{"compound": "tetragonal V₂Co₃RhGa₂", "space_group": "P4₂/mcm", "method": "DFT-PBE", "largest atomic moment [μB]": 1.05, "magnetisation [T]": 0.47, "size of the spin polarisation at Fermi level [%]": 97, "lead of parallel spins over the best other order [meV per magnetic atom]": 53}
{"compound": "orthorhombic CaMnSi", "space_group": "Pnma", "method": "DFT-r2SCAN", "largest atomic moment [μB]": 3.88, "magnetisation [T]": 0.00, "lead of parallel spins over the best other order [meV per magnetic atom]": -251, "observed": "CaMnSi (P4/nmm): ordered moment = 3.3 μB (for Mn, roughly, by neutron diffraction)"}